Simulation summary

Within WC, zincblende niobium nitride is found to have a N(E) within ~0.2 eV of E$_{F}$ of 0.658 states/eV per atom and a Fermi velocity averaged over the Fermi surface of 3.883 10⁵ m/s.
Within PBE+D3(BJ), tetragonal TlLiOS (P4/nmm, No. 129) (remark: doubtful) is found to have a N(E) within ~0.2 eV of E$_{F}$ of 0.106 states/eV per atom.
Within PBE+D2, tetragonal CaRu$_{2}$P$_{2}$ (I4/mmm, No. 139) (with the lattice vectors of CaFe$_{2}$P$_{2}$) is found to have a N(E) within ~0.2 eV of E$_{F}$ of 0.426 states/eV per atom.
Within LDA, tetragonal TiCo$_{2}$Al (P4/mmm, No. 123) is found to have a N(E) within ~0.2 eV of E$_{F}$ of 0.820 states/eV per atom, a Fermi velocity averaged over the Fermi surface of 2.603 10⁵ m/s and a highest spin moment of any atom of 0.032 μB. In the lab, TiCo2Al (Fm-3m) shows an ordered moment of 0.35 μB (for Co).
orthorhombic Na$_{4}$Au$_{3}$ (Cmmm, No. 65) was studied in rev-vdW-DF2, where its N(E) within ~0.2 eV of E$_{F}$ equals 0.258 states/eV per atom.
cubic AgCu$_{2}$Al (F$\bar{4}$3m, No. 216) was studied in LDA (VWN), where its N(E) within ~0.2 eV of E$_{F}$ equals 0.272 states/eV per atom and its Fermi velocity averaged over the Fermi surface equals 12.40 10⁵ m/s.
cubic manganese (Mn) (Fm$\bar{3}$m, No. 225) was studied in LDA (remark: doubtful), where its N(E) within ~0.2 eV of E$_{F}$ equals 1.418 states/eV per atom, its Fermi velocity averaged over the Fermi surface equals 4.275 10⁵ m/s, its isotropic shear modulus μ (Hill approximation) equals 139.9 GPa, its Young's modulus E in the Hill approximation equals 368.2 GPa, its elastic modulus C$_{11}$ equals 453.4 GPa and its elastic modulus C$_{12}$ equals 272.7 GPa. In experiments on Mn (I-43m), the Young's modulus is 191 GPa (293 K, annealed). In experiments on Mn (α, cubic, I-43m), the shear modulus is 78 GPa.
Within LDA, orthorhombic NbSi$_{2}$C$_{3}$ (Imm2, No. 44) is found to have a N(E) within ~0.2 eV of E$_{F}$ of 0.411 states/eV per atom.
tetragonal Li$_{2}$PbNAs (P4/mmm, No. 123) ((001) in-plane biaxial strain of +1%, no out-of-plane cell relaxation) was studied in WC, where its N(E) within ~0.2 eV of E$_{F}$ equals 0.601 states/eV per atom.
hexagonal Ta$_{2}$AlN$_{3}$ (P$\bar{6}$m2, No. 187) (under 4 GPa pressure) was studied in LDA, where its N(E) within ~0.2 eV of E$_{F}$ equals 0.034 states/eV per atom.
hexagonal niobium phosphide (NbP) (P$\bar{6}$m2, No. 187) was studied in PW91, where its N(E) within ~0.2 eV of E$_{F}$ equals 0.266 states/eV per atom.
Within PBEsol, cubic NiZn$_{3}$ (Pm$\bar{3}$m, No. 221) is found to have a N(E) within ~0.2 eV of E$_{F}$ of 0.353 states/eV per atom, a Fermi velocity averaged over the Fermi surface of 9.205 10⁵ m/s, an isotropic shear modulus μ (Hill approximation) of 48.95 GPa, a Young's modulus E in the Hill approximation of 131.2 GPa, an elastic modulus C$_{11}$ of 167.7 GPa and an elastic modulus C$_{12}$ of 120.8 GPa.
monoclinic LaZr$_{3}$Si$_{4}$ (Pm, No. 6) ((001) in-plane biaxial strain of -1.5%) was studied in PBE, where its N(E) within ~0.2 eV of E$_{F}$ equals 0.452 states/eV per atom, its ΔE vs. the undeformed cell equals 5.267 meV per atom and its half-trace of the in-plane stress tensor (compression negative) equals -2.889 GPa.
trigonal MoReS$_{2}$Te$_{2}$ (P3m1, No. 156) was studied in PBE+D3(BJ), where its N(E) within ~0.2 eV of E$_{F}$ equals 0.432 states/eV per atom.
Within PBE, orthorhombic MgW (Cmmm, No. 65) ((001) in-plane biaxial strain of +0.75%) is found to have a N(E) within ~0.2 eV of E$_{F}$ of 0.551 states/eV per atom, a Fermi velocity averaged over the Fermi surface of 5.060 10⁵ m/s, a ΔE vs. the undeformed cell of 2.250 meV per atom and a half-trace of the in-plane stress tensor (compression negative) of 2.769 GPa.
trigonal AuAlTe$_{2}$ (P3m1, No. 156) ((0001) in-plane biaxial strain of -3.6%) was studied in PBEsol, where its N(E) within ~0.2 eV of E$_{F}$ equals 0.283 states/eV per atom, its Fermi velocity averaged over the Fermi surface equals 3.657 10⁵ m/s, its ΔE vs. the undeformed cell equals 18.09 meV per atom and its half-trace of the in-plane stress tensor (compression negative) equals -2.626 GPa.